DFT results

- Tl2PoSe4 in Pmc2_1, orthorhombic: HSE calculated band gap 1.12 eV
- Cr2WN4 in Fd-3m, cubic: GGA-PBE calculated band gap 0.17 eV
- D024 TiPt3 in P63/mmc: GGA-PBE calculated band gap 0.00 eV
- K2MoCl4 in P4/mmm, tetragonal: HSE calculated band gap 3.35 eV
- Ho3SbS6 in R3, rhombohedral: HSE (remark: 4f levels left out) calculated band gap 2.41 eV
- WSeS in Pnma, orthorhombic: r²SCAN+rVV10 calculated band gap 1.14 eV [lab value: WSeS (P3m1): optical gap = 1.9 eV (film, 1 layer, 0 K, photoluminescence)]
- Bi3AlO6 in R3: r²SCAN+rVV10 calculated band gap 2.49 eV
- olivine-type MgAl2S4: HSEsol calculated band gap 3.98 eV [lab value: optical gap = 4.33 eV (at 13 K, by optical absorption, on a single crystal)]
- LiEuAlF6 in F-43m, cubic: r²SCAN+rVV10 calculated band gap 2.02 eV
- LuAgMo2O8 in I-4, tetragonal: r²SCANh calculated band gap 3.06 eV [lab value: LuAgMo2O8 (scheelite-type, I41/a): band gap = 3.08 eV]
- KCaF3 in R-3c, rhombohedral: r²SCAN0 calculated band gap 10.09 eV [lab value: KCaF3 (Pnma): band gap = 10.86 eV]
- AuP2O6 in Pbam, orthorhombic: r²SCAN calculated band gap 1.28 eV
- AgAuHgP2 in Cmcm, orthorhombic: r²SCAN+rVV10 calculated band gap 0.18 eV
- TlNbWO6 in Ima2: HSE calculated band gap 4.46 eV
- K2LiAlF6 in P6_3mc, hexagonal: r²SCAN0 calculated band gap 11.42 eV
- CsIO3 in Pmn21: HSE calculated band gap 4.23 eV [lab value: CsIO3 (R3m): band gap = 4.2 eV (powder)]
- Ag2HgO2 in I41/a: HSE calculated band gap 1.49 eV
- BaCu2O4 in Fmmm, orthorhombic: HSE calculated band gap 2.67 eV
- ordered HfSe1.5S0.5 in P-3m1, trigonal: HSE calculated band gap 1.23 eV [lab value: HfSe1.5S0.5 (alloy, P-3m1): band gap = 1.35 eV (300 K, optical absorption edge)]
- Tl2SiSe3 in P-1, triclinic: HSE calculated band gap 2.04 eV [lab value: Tl2SiSe3 (phase not stated): band gap = 2.1 eV]
- Cs2Pt3S4 in Fmmm, orthorhombic: r²SCAN calculated band gap 1.84 eV
- NaLi2PS4 in P-42m: HSE calculated band gap 4.31 eV
- Ru2PdPt6Pb in I4/mmm: r²SCAN calculated band gap 0.00 eV
- Be2Al2O5 in C2/m, monoclinic: HSE calculated band gap 7.99 eV